Computed values

Compound  Symmetry  System  Method  Remark  Calculated energy band gap [eV]  lab value
IrRh6In  P4/mmm  +3% uniaxial strain along [001], other dimensions held  HSE  -  0.0  -
hexagonal FeGe  P6/mmm  +3% uniaxial strain along [0001]  LAK  -  0.0  unstrained FeGe (hexagonal kagome (CoSn type), P6/mmm): band gap = 0 eV (metallic, no gap)
AuInTi<sub>6</sub>  Pm-3, #200  external pressure of 1.5 GPa  HISS  -  0.0  -
Ir<sub>2</sub>NbTiY  I-4m2, #119  -  HSE  -  0.0  -
Mg3HfIr8  P3m1  on the lattice of Mg3HfCo8  vdW-DF  -  0.0  -
Mg<sub>2</sub>PbS<sub>4</sub>Zn  P3m1, #156  cell parameters taken from Mg<sub>2</sub>HgZnS<sub>4</sub>  DD-r2SCANH  -  2.6  -
SSe<sub>3</sub>Sn<sub>5</sub>Te  I4mm, #107  +2% strain along [001], no Poisson relaxation  HSE03  -  0.2  -
CoMn  Cmmm, #65  -  MS-B86bl  not the ground state; doubtful  0.0  -